Computed values

We ran r2SCAN+rVV10 on GaInZnSe4 [I-4] and found that its ρ is 5.32 g/cm3, its decomposition energy (negative if stable) is 2 meV atom⁻¹ and its cohesive energy of the solid is 3.33 eV/atom.
When a (311)-oriented surface of cubic Laves phase W2Hf is calculated with r²SCAN, the H2O adsorption energy ΔE_ads in the molecular state from r2SCAN is -1.12 eV.
We ran r2SCAN+DMFT at 600 K with a fixed double counting on Sn2Mn [I4/mcm] (double counting: fixed, kelvin: 600) and found that its DMFT magnetic-ion character of the band-edge states (lesser of the two edge values, 0 if there is no gap or a broad band defines it) is 0.00 %.
We ran r²SCAN on Al5CoGd [P4/mmm] and found that its modulus of rigidity (G) is 79 GPa and its tensile modulus is 186 GPa.
When RhTi5 [P4/mmm] is calculated with r²SCAN, the formation energy is -0.3 eV/atom.
When Li2CoSiO4 [Pmn21] (gap: HSE06, wavelength: 589, thickness: 500) is calculated with r2SCAN+U with independent particles and HSE06's gap, at long wavelengths, the zero-frequency IPA refractive index n(0) is 1.68 and the zero-frequency birefringence at the independent-particle level is 0.023.
We ran r²SCAN on Ti4KN5 [R-3m] and found that its net magnetization is 0.0 μB/atom.
When a (201)-oriented surface of Nb5Ta7 [Cmmm] is calculated with r²SCAN (remark: on (201), with the saddle 0.57 eV below the gas), the kinetic barrier to dissociative adsorption of H2O gas with the r2SCAN meta-GGA is 0.00 eV.
When Pd3SrO4 [Pm-3n] is calculated with HSE, the calculated band gap E_g is 0.3 eV. In experiments on it, the band gap is 0.22 eV (cubic NaPt3O4-type, ceramic, transport measurements).
When AlSiP3 [Pnma] is calculated with r²SCAN, the formation energy is -0.4 eV/atom.
We ran HSE on CuLa3SiS7 [P63] and found that its calculated minimum vertical gap between the valence and conduction bands is 2.81 eV and its bandgap calculated with spin–orbit coupling (SOC) is 2.65 eV.
When Ti7Zr5O24 [Pc] is calculated with HSE, the calculated minimum vertical gap between the valence and conduction bands is 4.89 eV, the bandgap calculated with spin–orbit coupling (SOC) is 4.89 eV, the ρ is 5.09 g/cm3 and the decomposition energy (negative if stable) is 28 meV atom⁻¹.
We ran r2SCAN+rVV10 on CF4 [C2/c] and found that its net magnetization is 0.0 μB/atom.
We ran an estimate of Ce³⁺'s light (r2SCAN+U ΔSCF and a learned potential's force constants) on CaSi2O5 [P-1] and found that its predicted Stokes shift ΔS of the Ce³⁺ activator is 0.30 eV and its estimated FWHM of each of the two Ce³⁺ emission bands at room temperature is 228 meV.
When Bi2Tl2La [Cmcm] is calculated with r2SCAN+rVV10, the formation energy is -0.5 eV/atom.
When scheelite-type ReAgO4 is calculated with r2SCAN+rVV10, the V/N is 13 A^3/atom. When it is measured, the volume is 14.18 Å³/atom (297 K, diffraction).
We ran r2SCAN+rVV10 on AlBa3P3 [Cmce] and found that its hydrogenic donor ionization energy E_D is 35.5 meV, its hydrogenic donor radius is 10.3 Å and its static relative permittivity ε_r screening a point charge is 19.6.
When a (001)-oriented surface of Ni2CaGe2 [I4/mmm] (slab: large) is calculated with RPBE, the energy of chlorine adsorption with the revised Perdew–Burke–Ernzerhof (RPBE) functional is -2.49 eV, the adsorption energy of OH calculated with the RPBE functional is -1.40 eV and the Cl adsorption energy minus OH adsorption energy (RPBE) is -1.09 eV.
We ran r2SCAN+rVV10 on the (100) surface of BaCuSeF [P4/nmm] and found that its surface energy γ is 0.7 J m-2.
When Al2CuTc [P4/mmm] is calculated with RPA on RPBE's orbitals, for r2SCAN's lowest face, the surface energy in the random phase approximation is 1.91 J m-2.
We ran r²SCAN on Mn6HfGe6 [P6/mmm] and found that its V/N is 14 A^3/atom.
We ran HSE on CdSe2O5 [C2/c] and found that its calculated minimum vertical gap between the valence and conduction bands is 4.69 eV and its bandgap calculated with spin–orbit coupling (SOC) is 4.55 eV.
When the (121) surface of Zr3Co4Ge4 [Immm] is calculated with r²SCAN (remark: on (121), with the saddle 0.37 eV below the gas), the kinetic barrier to dissociative adsorption of H2 gas with the r2SCAN meta-GGA is 0 eV.
When CoTiSi [Pnma] is calculated with r²SCAN, the net magnetization is 0.3 μB/atom.
We ran r²SCAN on NpSc2O6 [P42/mnm] and found that its ρ is 6.12 g/cm3, its decomposition energy (negative if stable) is -25 meV atom⁻¹ and its cohesive energy of the solid is 6.78 eV/atom.
When Ni4TiP2 [P42/mnm] is calculated with r²SCAN (remark: the magnetic order is undecided), the net magnetization is 0.1 μB/atom.
When the (31-1) surface of Y2Zr2N3 [C2/m] is calculated with RPBE, the energy of hydrogen adsorption with the revised Perdew–Burke–Ernzerhof (RPBE) functional is -0.77 eV, the energy of chlorine adsorption with the revised Perdew–Burke–Ernzerhof (RPBE) functional is -2.73 eV and the ΔE_H* − ΔE_Cl* (RPBE) is 1.96 eV.
We ran G0W0 from r2SCAN (with r2SCAN's spin-orbit coupling added) on CdGeSbP [Cc] and found that its calculated G0W0+SOC direct band gap is 0.68 eV and its calculated minimum direct gap minus fundamental gap from G0W0 with spin-orbit coupling is 0.00 eV.
We ran derived from a search for surface states (r2SCAN+rVV10) on Sn2BeMgP4 [I-4] (remark: may differ on a face or cut of like energy) and found that its semilocal E_g(surface)/E_g(bulk) is 62 %.
We ran r²SCAN on the (11-21) surface of CeRu3B2 [P6/mmm] and found that its workfunction is 3.8 eV.
When Al4SrO7 [C2/c] is calculated with HSE, the V/N is 13 A^3/atom. As measured, it has a volume of 13.03 Å³/atom (diffraction).
When SnPbS2 [Pmc21] is calculated with vdW-DF3-opt2, the calculated band gap E_g is 0.8 eV. Experiment gives SnPbS2 (Pnma) an optical gap of 1.05 eV.